Calculations on ZnV2O6 (Ccce) with r²SCAN+rVV10 yield a bulk modulus B of 62 GPa. As measured, ZnV2O6 (monoclinic ambient phase, C2/m) has a bulk modulus of 129 GPa (300 K, high-pressure synchrotron powder XRD).

With r²SCANh, we obtain for Ga16Al15Si2As31 (Cm, no. 8) a cell volume per atom of 23 Å³ per atom.

Calculations on Li2CaO2 (P-3m1, no. 164) with PBE0 yield a computed energy band gap of 7.1 eV.

Calculations on ScCo2Al (Fm-3m, no. 225) with r²SCAN yield an average formation energy E_f for a vacancy set of 1.36 eV.